Calculated properties

Within r2SCAN+D3(BJ), Cl3F (#36) (P = 4 GPa) (remark: without LO-TO splitting) is found to have a top zone-centre optical mode of 522 cm^-1.

Within N12, HfNiSi (P4/nmm) (remark: without LO-TO splitting) is found to have a top zone-centre optical mode of 380 cm^-1.

B2ClBr5 (Pm) (at 2 GPa) was studied in HSE06+D3 (remark: without LO-TO splitting), where its top zone-centre optical mode equals 921 cm^-1.

Within DFT-r2SCAN, Li4HF3 (#221) (remark: without LO-TO splitting) is found to have a top zone-centre optical mode of 982 cm^-1.

Within DFT-HSE06, Pd2VHfSi4 (#123) (remark: without LO-TO splitting) is found to have a top zone-centre optical mode of 351 cm^-1.

Cd4SSe2Te (R3m) (+1% biaxial strain in the (10-10) plane) was studied in DFT-PBEsol (remark: without LO-TO splitting), where its top zone-centre optical mode equals 267 cm^-1.

In2AsN (#123) was studied in PET-OMat-S (machine-learned potential) (remark: without LO-TO splitting), where its top zone-centre optical mode equals 234 cm^-1.

Within DFT-PBEsol, chalcopyrite silver thioaluminate (remark: without LO-TO splitting) is found to have a top zone-centre optical mode of 435 cm^-1.

CuNi2Co (#166) was studied in EAM (force field) (remark: without LO-TO splitting), where its top zone-centre optical mode equals 312 cm^-1.

Cs2PbCl2At2 (I4/mmm) was studied in BEEF-vdW (remark: without LO-TO splitting), where its top zone-centre optical mode equals 98 cm^-1.

Within rVV10, Mn2TiS6 (#164) (remark: without LO-TO splitting) is found to have a top zone-centre optical mode of 375 cm^-1.

SnBa6S8 (#225) was studied in DFT-r2SCAN (remark: without LO-TO splitting), where its top zone-centre optical mode equals 244 cm^-1.

3R-moly disulfide (ε_[11-20] = -1.5%, uniaxial) was studied in rev-vdW-DF2 (remark: without LO-TO splitting), where its top zone-centre optical mode equals 459 cm^-1. In experiments on unstrained MoS2 (P63/mmc), the highest zone-centre phonon is 470 cm⁻¹ (300 K, infrared reflectivity).

Zn3PdRh2 (#123) (P = 12 GPa) was studied in DFT-PBEsol (remark: without LO-TO splitting), where its top zone-centre optical mode equals 258 cm^-1.

C16 NiZr2 (#140) (+2.25% strain along [110], no Poisson relaxation) was studied in DFT-r2SCAN (remark: without LO-TO splitting), where its top zone-centre optical mode equals 200 cm^-1.

ZnZr5 (#189) was studied in DFT-HSE06 (remark: without LO-TO splitting), where its top zone-centre optical mode equals 206 cm^-1.

Within DFT-PBEsol, Cs2GeF2Cl4 (#139) (P = 1 GPa) (remark: without LO-TO splitting) is found to have a top zone-centre optical mode of 561 cm^-1.

Within DFT-PBEsol, SnZnCl6 (#148) (remark: without LO-TO splitting) is found to have a top zone-centre optical mode of 302 cm^-1.

LaSrO4 (#8) (biaxial ε∥ = +1.5%, (100) plane) was studied in PET-OMat-S (machine-learned potential) (remark: without LO-TO splitting), where its top zone-centre optical mode equals 1032 cm^-1.

Within DFT-PBEsol, NiCo4Fe (#156) (remark: without LO-TO splitting) is found to have a top zone-centre optical mode of 292 cm^-1.

AlB2-type zirconium boride (#191) ([0001], [1-100] shear strain component = +1.5%) was studied in DFT-PBEsol (remark: without LO-TO splitting), where its top zone-centre optical mode equals 784 cm^-1.

PdMn7 (#229) was studied in DFT-r2SCAN (remark: without LO-TO splitting), where its top zone-centre optical mode equals 265 cm^-1.

Within DFT-r2SCAN, V2Se3 (R-3c) (remark: not the ground state; doubtful; without LO-TO splitting) is found to have a top zone-centre optical mode of 306 cm^-1.

Within DFT-HSE06, HgPdHf4 (#123) (remark: without LO-TO splitting) is found to have a top zone-centre optical mode of 164 cm^-1.

Within DFT-PBEsol, LuRh3B2 (P6/mmm) (remark: without LO-TO splitting) is found to have a top zone-centre optical mode of 625 cm^-1.

Cu2Cd2Ca3As4 (#164) ((11-20) plane strained biaxially by -2.25%, remaining dimensions unchanged) was studied in DFT-r2SCAN (remark: without LO-TO splitting), where its top zone-centre optical mode equals 256 cm^-1.

Within r2SCAN+D3(BJ)-ATM, BaTiO3 (R-3) (on the lattice of BaZrO3) (remark: without LO-TO splitting) is found to have a top zone-centre optical mode of 664 cm^-1. Measurements on unstrained BaTiO3 (P4mm) find a highest zone-centre phonon of 515 cm⁻¹ (single crystal, Raman).

Within DFT-PBEsol, NaCsO (#129) (remark: without LO-TO splitting) is found to have a top zone-centre optical mode of 321 cm^-1.

In2AlNAs2 (P3m1) (on the lattice of In2AlNSb2) was studied in DFT-PBEsol (remark: without LO-TO splitting), where its top zone-centre optical mode equals 589 cm^-1.

AuNb (#123) was studied in DFT-r2SCAN (remark: without LO-TO splitting), where its top zone-centre optical mode equals 178 cm^-1.

MoW3S3Se5 (#156) (biaxial ε∥ = +2%, (0001) plane) was studied in r2SCAN+D3(BJ) (remark: without LO-TO splitting), where its top zone-centre optical mode equals 413 cm^-1.

Cu5Ti (#65) was studied in SevenNet-l3i5 (machine-learned potential) (remark: without LO-TO splitting), where its top zone-centre optical mode equals 238 cm^-1.